EV93 run on Sc2GaN3 [I4/mmm], +2% biaxial strain in the (001) plane, other dimensions held finished: calculated band gap = 0.71 eV
r2SCAN+SOC run on AlF₆Ta [Fm3̄m, No. 225] finished: V/N = 23.9 Å^3/atom
HSE run on wurtzite MgTe finished: V/N = 33.7 Å^3/atom [experiment: volume 32.42 Å³/atom (diffraction)]
LAK run on Au₂BeSiTe₄ [I4̄, No. 82] finished: calculated min. direct gap = 0.499 eV
PET-OMAD-S (machine-learned potential) run on Al₄RhSi₂Sr [P4/mmm, No. 123] finished: softest optical mode frequency at q = 0 (negative if unstable) = 96.91 cm^-1
r²SCAN run on Cu₂InPd₂Sn [I4mm, No. 107], +0.8% (110) biaxial strain finished: softest optical mode frequency at q = 0 (negative if unstable) = 69.53 cm^-1
r²SCAN run on MnP-type GePt [Pnma, No. 62], -0.75% (100) biaxial strain (remark: without LO-TO splitting) finished: highest Γ-point phonon frequency = 254 cm^-1
rev-vdW-DF2 run on CuPd₂Zn₆ [P6̄2m, No. 189] finished: V/N = 14.2 Å^3/atom
GGA-PBEsol run on PbSr₄Te₅ [I4/m, No. 87] finished: ω_max(Γ) of the simulation cell = 130.5 cm^-1
r²SCAN run on Hg₆S₂Se₅Zn [R3m, No. 160] finished: density ρ = 7.449 g cm⁻³, average nearest-neighbor distance = 2.578 Å, a-axis length = 4.260 Å, c-axis lattice parameter = 73.53 Å, mean distance d_avg of the 4 nearest atoms from the Hg site = 2.632 Å
r²SCAN run on Al₂Cu₂YZr [P6̄m2, No. 187], keeping the YZrCu₂Ga₂ lattice finished: average nearest-neighbor distance = 2.614 Å, mean distance d_avg of the 3 nearest atoms from the Al site = 2.447 Å
PET-OMAD-S (machine-learned potential) run on HgMgS₃Zn [Imm2, No. 44] (remark: without LO-TO splitting) finished: highest Γ-point phonon frequency = 359 cm^-1
HSE run on Ga₂La₂SeTe₃ [Pm, No. 6] finished: V/N = 28.0 Å^3/atom
WC run on Au₂CaGa₂Sr [P3̄m1, No. 164] finished: V/N = 22.7 Å^3/atom
DFT-LDA run on V2Te [P4/nmm] finished: DOS near E_F (about ±0.4 eV) = 0.808 states/eV per atom
HSE run on F₂GePb₂Te₂ [P4̄m2, No. 115], keeping the Ba₂GeTe₂F₂ lattice finished: average nearest-neighbor distance = 2.786 Å, mean distance d_avg of the 4 nearest atoms from the Pb site = 2.648 Å
optB88-vdW run on Ca6SeSTe4 [C2/m] (remark: doubtful: it includes the strain energy of another functional's geometry) finished: ΔE_f = -1.90 eV per atom
HSEsol run on AlP [P4₂/mnm, No. 136], -1.5% uniaxial deformation along [001] finished: calculated band gap = 2.40 eV [experiment: unstrained AlP (F-43m): band gap 2.45 eV (300 K)]
GGA-PBEsol run on Bi₃O₂S₄Sb [Cm, No. 8] finished: static dielectric constant κ = 63.9
r²SCAN run on ZrNi6Al [P4/mmm] finished: DOS near E_F (about ±0.2 eV) = 0.710 states/eV per atom
LDA+U run on Cl₈CuPdSr₂ [Fmmm, No. 69] (remark: not the ground state; doubtful: it includes the strain energy of another functional's geometry) finished: alloy formation enthalpy from the I4/mcm parent compounds SrCuCl₄ and SrPdCl₄ = -0.270 meV atom⁻¹
PET-OMAD-S (machine-learned potential) run on NiRhSi₄ [P4/mmm, No. 123] finished: B_0 = 160 GPa
PET-OMat-S (machine-learned potential) run on CuRhScSi₂ [I4̄m2, No. 119] finished: V/N = 15.2 Å^3/atom
HISS run on YZr₃ [P6₃/mmc, No. 194] finished: calculated band gap = 0.00 eV